First-principles data

HSE06 gives As₂Se₂S (space group C2/m, No. 12) a calculated lowest direct bandgap of 1.19 eV.

r2SCAN gives SnPb₂F₆ (space group Imm2, No. 44) an electronic contribution to the dielectric constant from r2SCAN of 3.22.

HSEsol gives CuPS (space group Cc) a formation energy of -0.33 eV atom⁻¹.

r2SCAN gives BiRbO₂ (space group R3̄m, No. 166) a magnetic moment of 0.00 μB per atom.

PBE gives BaHfB₂O₆ (space group R3̄, No. 148) a volumetric mass density of 5.37 g/cm^3, a formation energy with respect to competing phases of -32 meV atom⁻¹ and an E_coh of 6.91 eV atom⁻¹.

r2SCAN+rVV10 predicts that AcGeN (space group C2/m, No. 12) has a volume of 21.5 Å^3/atom.

r2SCAN predicts that MnTaGe (space group P6̄2m, No. 189) (remark: the magnetic order is undecided) has a magnetic moment of 0.00 μB per atom.

r2SCAN+rVV10 predicts that Al₃Tl₂K₂F₁₃ (space group P2₁/c, No. 14) has a shear modulus of 24 GPa and an elastic modulus of 61 GPa.

HSE06 predicts that Mo₃Cr₃K₂Se₆ (space group P6̄, No. 174) has a calculated energy band gap of 1.03 eV.

r2SCAN predicts that BaCa2RhO5 (space group Immm) has a largest atomic magnetic moment of 0.42 μB, a saturation magnetisation μ_0M_s of 0.00 T and an energy of the lowest non-ferromagnetic order relative to the ferromagnetic state of -6 meV per magnetic atom.

r2SCAN+U predicts that Al3CrO6 (space group C2/m) has a largest atomic magnetic moment of 2.47 μB, a saturation magnetisation μ_0M_s of 0.00 T and an energy of the lowest non-ferromagnetic order relative to the ferromagnetic state of -1 meV per magnetic atom.

r2SCAN+rVV10 predicts that Bi₄Eu₈H₂O (space group I4/mmm, No. 139) has a formation energy of -1.33 eV atom⁻¹.

PBEsol+U+V (U and V by linear response) gives perovskite lutetium chromite (element: Cr) a maximum local magnetic moment (PBEsol+U+V) of 2.45 μB.

PBEsol gives Fe₂Tl₇F₁₁ (space group Pm, No. 6) a volumetric mass density of 8.11 g/cm^3.

r2SCAN+U predicts that chromium(III) tantalate (space group I4₁md, No. 109) has a formation energy of -2.88 eV atom⁻¹.

r2SCAN+U gives WVO₂Cl₄ (space group C2/c, No. 15) a formation energy of -1.59 eV atom⁻¹.

PBE gives AgCrSe2 (space group Fd-3m) a largest atomic magnetic moment of 2.96 μB, a saturation magnetisation μ_0M_s of 0.44 T, an absolute DOS spin polarization at EF of 95 % and an energy of the lowest non-ferromagnetic order relative to the ferromagnetic state of 15 meV per magnetic atom. In experiments on AgCrSe2 (hexagonal delafossite-type, polar R3m), the saturation moment per atom is 0.7 μB (single crystal, in a saturating field, pulsed-field magnetization). In experiments on AgCrSe2 (layered R3m, ordered Ag), the ordered moment is 2.58 μB (for Cr, 1.5 K, neutron powder diffraction).

r2SCAN gives Rh₂MgGe (space group I4/mmm, No. 139) a formation energy of -0.63 eV atom⁻¹.

r2SCAN+U+rVV10 predicts that Rb3Mn2F9 (space group C2) (remark: the magnetic order is undecided) has a largest atomic magnetic moment of 3.23 μB, a saturation magnetisation μ_0M_s of 0.44 T and an energy of the lowest non-ferromagnetic order relative to the ferromagnetic state of 0.0 meV per magnetic atom.

r2SCAN+U gives Ni₃Si₈O₁₉ (space group P1, No. 1) a formation energy of -2.65 eV atom⁻¹.

r2SCAN+rVV10 gives caesium thorate (space group C2/m, No. 12) a formation energy of -2.74 eV atom⁻¹.

DD-r2SCANH with spin-orbit coupling gives gallium germanium telluride (space group P3̄m1, No. 164) a calculated energy band gap of 0.96 eV.

r2SCAN predicts that LiTaS3 (space group C2/m) has a calculated energy band gap of 0.19 eV.

r2SCAN predicts that double perovskite CrFePr₂O₆ has a B0 of 184 GPa.